{"formula": "AgMgScF6", "sg": "P-31c", "xc": "r2SCAN meta-GGA", "gap slope with pressure [meV/GPa]": -34.7, "theoretical gap slope with log volume [eV]": 1.50, "theoretical least direct gap slope with log volume [eV]": 1.44, "hydrostatic bulk modulus [GPa]": 43.1}
{"formula": "hydroxylborite (Mg₃(BO₃)(OH)₃)", "xc": "r2SCAN meta-GGA", "gap slope with pressure [meV/GPa]": 48.1, "theoretical gap slope with log volume [eV]": -5.44, "theoretical least direct gap slope with log volume [eV]": -5.58, "hydrostatic bulk modulus [GPa]": 113}
{"formula": "RbKSnSeS2", "sg": "P-1", "xc": "r2SCAN+rVV10", "gap slope with pressure [meV/GPa]": 45.3, "theoretical gap slope with log volume [eV]": -0.81, "theoretical least direct gap slope with log volume [eV]": 0.04, "hydrostatic bulk modulus [GPa]": 17.8}
{"formula": "orthorhombic perovskite NaTaO₃", "sg": "Pnma, no. 62", "xc": "r2SCAN meta-GGA", "gap slope with pressure [meV/GPa]": 39.0, "theoretical gap slope with log volume [eV]": -5.22, "theoretical least direct gap slope with log volume [eV]": -5.36, "hydrostatic bulk modulus [GPa]": 134}
{"formula": "Ho₂ZrS₅", "sg": "Pnma, no. 62", "xc": "r2SCAN meta-GGA", "remark": "4f levels left out", "gap slope with pressure [meV/GPa]": -15.9, "theoretical gap slope with log volume [eV]": 1.47, "theoretical least direct gap slope with log volume [eV]": 1.47, "hydrostatic bulk modulus [GPa]": 92.1}
{"formula": "SnWO₄", "sg": "P2₁/c, no. 14", "measured": "SnWO4 (Pnna): bulk modulus 73.6 GPa (synchrotron powder XRD in a diamond-anvil cell)", "xc": "r2SCAN meta-GGA", "gap slope with pressure [meV/GPa]": -33.6, "theoretical gap slope with log volume [eV]": 1.87, "theoretical least direct gap slope with log volume [eV]": 1.57, "hydrostatic bulk modulus [GPa]": 55.6}
{"formula": "Ba₂Cu₂HfS₅", "sg": "C2/m, no. 12", "xc": "r2SCAN meta-GGA", "gap slope with pressure [meV/GPa]": -36.7, "theoretical gap slope with log volume [eV]": 2.19, "theoretical least direct gap slope with log volume [eV]": 1.69, "hydrostatic bulk modulus [GPa]": 59.8}
{"formula": "Na4P2O7", "sg": "P212121", "xc": "r2SCAN meta-GGA", "gap slope with pressure [meV/GPa]": 76.2, "theoretical gap slope with log volume [eV]": -3.78, "theoretical least direct gap slope with log volume [eV]": -3.57, "hydrostatic bulk modulus [GPa]": 49.6}
{"formula": "RbC₃O₃", "sg": "C2/m, no. 12", "xc": "r2SCAN meta-GGA", "gap slope with pressure [meV/GPa]": -101, "theoretical gap slope with log volume [eV]": 1.99, "theoretical least direct gap slope with log volume [eV]": 2.02, "hydrostatic bulk modulus [GPa]": 19.8}
{"formula": "FrOCN", "sg": "Ima2, no. 46", "xc": "r2SCAN meta-GGA", "gap slope with pressure [meV/GPa]": 78.1, "theoretical gap slope with log volume [eV]": -1.40, "theoretical least direct gap slope with log volume [eV]": -1.40, "hydrostatic bulk modulus [GPa]": 17.9}
{"formula": "Er₂Be₂GeO₇", "sg": "P4̄2₁m, no. 113", "xc": "r2SCAN meta-GGA", "remark": "4f levels left out", "gap slope with pressure [meV/GPa]": 28.6, "theoretical gap slope with log volume [eV]": -4.90, "theoretical least direct gap slope with log volume [eV]": -4.90, "hydrostatic bulk modulus [GPa]": 171}
{"formula": "C₁₀H₁₈N₂O₆Zn₂", "sg": "P2₁/c, no. 14", "xc": "r2SCAN+rVV10", "gap slope with pressure [meV/GPa]": 106, "theoretical gap slope with log volume [eV]": -2.91, "theoretical least direct gap slope with log volume [eV]": -2.91, "hydrostatic bulk modulus [GPa]": 27.5}